ZrIBr in Pnma, orthorhombic was studied in hybrid DFT (HSE06), where its calculated band gap equals 0.90 eV.
Within hybrid DFT (HSE06), Li7Zn6BeN7 in R3 is found to have a calculated band gap of 2.36 eV.
PdBrCl in P3m1, trigonal was studied in GW (G0W0@r2SCAN), where its calculated band gap equals 2.25 eV.
double perovskite Ba2MgMoO6 was studied in hybrid DFT (HSE06), where its calculated band gap equals 3.57 eV. Experimentally, it has a band gap of 2.7 eV (powder, diffuse reflectance).